{"compound": "cubic perovskite calcium stannate", "space_group": "Pm-3m, no. 221", "method": "B3LYP", "calculated bandgap [eV]": 3.28, "expt.": "CaSnO3 (Pnma): band gap = 4.4 eV (powder, diffuse reflectance)"}